Simulation summary

Compound	Symmetry	System	measured	Functional	Remark	Result
Ga3AlNAs3	Cm	-	-	GFN1-xTB (tight binding)	-	atomic volume 20 A^3/atom
Sc7InN8	C2/m	+0.5% biaxial strain in the (010) plane	-	PBE	doubtful	CBM effective mass 0.28 m_0
Cd3ZnSe4	P3m1	uniaxial strain ∥ [11-20]: +1.5%	-	HSE06	-	calculated E_g 1.7 eV
SnGe3Se4	Pm	-	-	rev-vdW-DF2	-	cell parameter a 4.417 Å; cell length b 3.964 Å; unit cell dimension c 11.21 Å; density 5.520 g/cm3; average nearest-neighbor distance ⟨d_NN⟩ 2.615 Å; angle β between the conventional lattice vectors a and c 90.44 deg
ScInAlN3	C2/m	(100) biaxial strain, ε = -1.2%	-	LDA	-	atomic volume 10 A^3/atom
CoNiSi4	C2/m	uniaxially strained by -3.6% along [100], zero transverse strain	-	PET-OMat-S (machine-learned potential)	-	strain energy per atom 13.68 meV/atom; tension-positive uniaxial stress -10.13 GPa
zinc-blende BeSe	F-43m	-	-	PBE+D3(BJ)	-	atomic volume 17 A^3/atom
cubic Ti3Sb	-	-	volume = 17.76 Å³/atom (diffraction)	SevenNet-l3i5 (machine-learned potential)	-	atomic volume 18 A^3/atom
Sn4GeSeTe4	R3m	at 4.5 GPa	-	PBE	-	cell parameter a 4.297 Å; unit cell dimension c 52.80 Å; density 6.707 g/cm3; average nearest-neighbor distance ⟨d_NN⟩ 2.994 Å; minimum distance from Te to its nearest neighbors 2.918 Å; d_max from Te to its first coordination shell 3.142 Å
Ga2Al2SiO8	Cm	(001) biaxial strain, ε = +1.5%	-	PBEsol	-	reciprocal of the direction-averaged inverse hole effective mass 3.389 m_0; strain energy per atom 4.696 meV/atom; mean in-plane normal stress in the tension-positive convention 5.306 GPa
WMo3S2Te6	Imm2	uniaxial strain ∥ [100]: -2.25%	-	rev-vdW-DF2	-	atomic volume 23 A^3/atom
KBiTi2O6	Fm-3m	under 4 GPa pressure	-	PBE+SOC	doubtful	reciprocal of the direction-averaged inverse hole effective mass 1.479 m_0
HfTiS4	P2/m	-	-	HSE06	doubtful: the step to a band edge, which was taken from another method's bands, may not hold here	calculated E_g 0.8 eV
Ti3Mo3Co7	R3m	-	-	BLYP	-	density of electronic states g(E) within roughly 0.4 eV on either side of the Fermi level 1.165 states/eV per atom
marcasite-type RuP2	Pnnm	-	-	r2SCAN	-	Voigt–Reuss–Hill shear modulus 153.2 GPa; modulus of elasticity (Hill average) 366.5 GPa; Poisson's ratio (Hill) 0.197; aggregate compressional wave velocity V_P 8.087 km s⁻¹; aggregate shear-wave velocity V_S 4.970 km s⁻¹
galena (PbS)	Fm-3m	-	longitudinal speed of sound = 3.45 km/s (300 K, ultrasonic pulse-echo), transverse speed of sound = 1900 m/s (300 K, ultrasonic pulse-echo), Debye temperature = 227 K (cubic, single crystal)	PET-MAD-S 1.6 (machine-learned potential)	-	aggregate compressional wave velocity V_P 3.548 km s⁻¹; aggregate shear-wave velocity V_S 1.927 km s⁻¹; θ_D from elastic constants 213.9 K